DFT results

Compound; Space group; System; Functional; Mean atomic volume [Å3/atom]; measured
layered LiCoO2; R-3m; -; DFT (PBE); 8; volume = 8.06 Å³/atom (diffraction)
tetragonal Pb2ZnO3 (lead zinc oxide); P4mm; -; DFT (LDA); 16; -
tetragonal Li2PbNSb; P4/mmm; -; RPBE; 19; -
monoclinic CuFeP2O7; C2; -; MACE-MPA-0 (machine-learned potential); 11; -
Pb2ZrTaO6; P4/mmm; at 8 GPa; DFT (r2SCAN); 13; -
trigonal ordered Ti0.5Zr0.5S2; P-3m1; -; r2SCAN+D3(BJ); 21; -
trigonal Au2NaClBr2; P3m1; -; DFT (PBE); 25; -
La2ScLuO6; Pm; -; CHGNet 0.3.0 (machine-learned potential); 15; -
trigonal BAlAsSb; P3m1; -; DFT (LDA); 20; -
cubic Au-Ag-Zn compound AuAgZn2; Fm-3m; (001) plane strained biaxially by +2.4%; DFT (PBE); 16; unstrained AuAgZn2 (Fm-3m): volume = 15.60 Å³/atom (diffraction)
rhombohedral LaLuAl2O6 (lanthanum lutetium aluminum oxide); R32; at 8 GPa; SevenNet-0 (machine-learned potential); 10; -
ScGa2Al2N5; C2/m; -; DFT (PBE); 10; -
cubic LaAlO3; Pm-3m; -; DFT (r2SCAN); 11; volume = 11.11 Å³/atom (diffraction)
Hg2SSe; P3m1; -2.25% biaxial strain in the (0001) plane; r2SCAN+rVV10; 27; -
tetragonal Mo-Fe-Cu-Mg compound MoFeCuMg; P4mm; -; PET-OMat-S (machine-learned potential); 14; -
tetragonal FeGa2Te4 (iron gallium telluride); P-42m; -; MACE-MPA-0 (machine-learned potential); 31; -